Calculated properties

We ran SevenNet-l3i5 (machine-learned potential) on tetragonal BaMn$_{2}$Sb$_{2}$(101) in I4/mmm, #139 (thickness t = 4.2 Å) (remark: not the ground state) and found that its specific surface energy is 0.57 J/m^2.

We ran DFT-r2SCAN on rhombohedral ordered PbSe$_{0.5}$Te$_{0.5}$(11$\bar{2}$0) in R$\bar{3}$m, #166 (thickness t = 6.8 Å) (remark: doubtful: the k-points may have missed a band edge, or a crossing of bands) and found that its ionization potential is 4.52 eV.

When tetragonal As$_{2}$Ga$_{3}$P in I$\bar{4}$m2, #119 is calculated with PBE0@PBE, the theoretical lowest direct bandgap is 2.276 eV.

When cubic CsI(110) (thickness t = 13.2 Å) is calculated with revPBE+D3, the conduction band minimum below the vacuum level is 1.38 eV. When CsI (Pm-3m) is measured, the electron affinity is 0.1 eV.

We ran DFT-PBEsol on trigonal As$_{2}$In$_{3}$Sb(11$\bar{2}$0) in P3m1, #156 (thickness t = 4.4 Å) and found that its ionization potential is 5.01 eV.

We ran SCAN on a freestanding sheet of GaIn$_{2}$S$_{3}$ (remark: doubtful) and found that its conduction band minimum below the vacuum level is 4.41 eV.

When Sn3GeS8 in I-42m is calculated with PBE+D3(BJ) (remark: doubtful), the static dielectric constant ε$_{0}$ is 11.1.

When fcc Au(111) (thickness t = 11.8 Å) is calculated with DFT-PBE, the N(E) within ~0.2 eV of E$_{F}$ is 0.312 states/eV per atom.

When FeOCl-type BrNTi is calculated with PBE+D3(BJ), the lattice parameter along the a axis is 3.347 Å, the lattice parameter b is 3.925 Å and the length of lattice vector c is 8.265 Å. In the lab, BrNTi (Pmmn) shows a = 3.349, b = 3.927 Å (quoted experiment, on the paper's own axes).

When delta-Pd2Al3 in P-3m1 is calculated with DFT-r2SCAN, the lattice parameter along the a axis is 4.210 Å and the length of lattice vector c is 5.176 Å. Experiment gives it a = 4.227, c = 5.167 Å (δ).

We ran MACE-MPA-0 (machine-learned potential) on tetragonal AgAl in P4/mmm, #123 and found that its ΔE$_{mix}$ vs. Fm$\bar{3}$m Al and Fm$\bar{3}$m Ag is -16.88 meV/atom.

We ran rev-vdW-DF2 on orthorhombic Hf$_{2}$N$_{3}$Ti(001) in Immm, #71 (thickness t = 9.4 Å) (remark: doubtful: it includes the strain energy of another functional's geometry) and found that its specific surface energy is 3.21 J/m^2.

When monoclinic MoSSe$_{2}$TeW in Pm, #6 is calculated with PBE+D3(BJ), the m$_{h}$* (harmonic average over directions) is 1.012 m_0 and the ΔH$_{mix}$ relative to WMoS$_{2}$Se$_{2}$ (Pm) and WMoTe$_{2}$Se$_{2}$ (Pm) is 8.454 meV/atom.

When a neutral Ga-on-N antisite defect ($\mathrm{Ga_{N}}$) (site 1 of 3) in trigonal Al$_{5}$GaN$_{6}$ in P31m, #157 (36-atom simulation cell) is calculated with DFT (LDA), the total spin magnetic moment of the cell is 2 μB and the highest spin moment of any atom is 0.919 μB.

When L12 Ag$_{3}$Au(111) in Pm$\bar{3}$m, #221 (thickness t = 9.6 Å) is calculated with DFT-PBE, the E$_{vac}$ − E$_{F}$ is 4.58 eV.

We ran PET-MAD-S 1.6 (machine-learned potential) on Pb5S4Se in I4/mmm and found that its bulk modulus K is 54 GPa.

We ran SCAN on Sb at the Ge position ($\mathrm{Sb_{Ge}}$) (site 1 of 2) in monoclinic GeSi$_{5}$ in Cm, #8 (25% Sb substitution) and found that its theoretical largest energy gap near the Fermi level is 0.480 eV and its theoretical E$_{LUMO}$ − E$_{HOMO}$ is 0.000 eV.

We ran DFT-r2SCAN on stannite-type CuGaS$_{4}$Zn$_{2}$ and found that its lattice parameter along the a axis is 5.358 Å and its length of lattice vector c is 10.63 Å. Experiment gives it a = 5.363, c = 10.587 Å (299 K, diffraction).

We ran PET-MAD-S 1.6+D3(BJ) (machine-learned potential) on a freestanding sheet of monoclinic InSe (3 layers thick) and found that its cleavage energy is 0.44 J/m^2.

We ran DFT-PBEsol on the (11-20) surface of wurtzite GaAs in P63mc (8.0 Å film) and found that its ionization potential is 5.20 eV. Experiment gives GaAs (F-43m) an ionisation energy of 5.56 eV.

We ran WC on a neutral vacancy on the Hf sublattice ($\mathrm{V_{Hf}}$) in tetragonal Ba$_{2}$HfO$_{6}$Zr in P4/mmm, #123 (supercell size: 40 atoms, reference: pure elements) (remark: doubtful: it includes the strain energy of another functional's geometry) and found that its formation enthalpy is 16.94 eV.

We ran PBE+D3(BJ) on β-GaInO$_{3}$(100) (thickness t = 6.4 Å) (remark: doubtful: it includes the strain energy of another functional's geometry) and found that its specific surface energy is 0.71 J/m^2.

When a freestanding sheet of Hf$_{2}$OS$_{5}$Sn is calculated with HSE06@PBE (remark: doubtful), the conduction band minimum below the vacuum level is 4.67 eV.

When orthorhombic Hf$_{2}$TiY$_{2}$Zr$_{3}$ in Fmm2, #42 is calculated with DFT-PBE, the heat of formation is 0.11 eV per atom.